Computed values

| formula | symmetry | system | method | average volume per atom [Å³ per atom] | experiment |
|---|---|---|---|---|---|
| In$_{2}$GeTe | I-42d | (001) biaxial strain, ε = +1.6% | SG4 | 33 | - |
| Cu3Au-type Pt$_{3}$Cd | - | (001) biaxial strain, ε = -0.8% | DFT-PBEsol | 16 | - |
| Ta$_{5}$V | P4/mmm | -1.5% uniaxial deformation along [110] | DFT-r2SCAN | 17 | - |
| SnSiGe$_{2}$ | Pmm2 | - | DFT-HSE06 | 25 | - |
| Cs$_{2}$MgPbSe$_{4}$ | I-42m | - | DFT-HSE06 | 35 | - |
| TiV$_{6}$Ga | Amm2 | - | DFT-PBEsol | 14 | - |
| CdI2-type SiS$_{2}$ | P-3m1 | (0001) biaxial strain, ε = +3% | DFT (LDA) | 18 | unstrained SiS2 (I-42d): volume = 21.34 Å³/atom (diffraction) |
| AuInSn | P4/nmm | - | r2SCAN+SOC | 23 | - |
| SnPb3STeSe2 | Pmm2 | - | DFT-PBEsol | 29 | - |
| gamma′-Ni$_{3}$Al | Pm-3m | +2% uniaxial deformation along [001] | EAM (force field) | 11 | - |
| Cu3Au-type PdCu$_{3}$ | - | pressure: 3 GPa | r2SCAN-L | 12 | PdCu3 (Pm-3m) at ambient pressure: volume = 12.56 Å³/atom (diffraction) |
| Ta$_{4}$CN$_{3}$ | Cmm2 | - | PET-OMat-S (machine-learned potential) | 11 | - |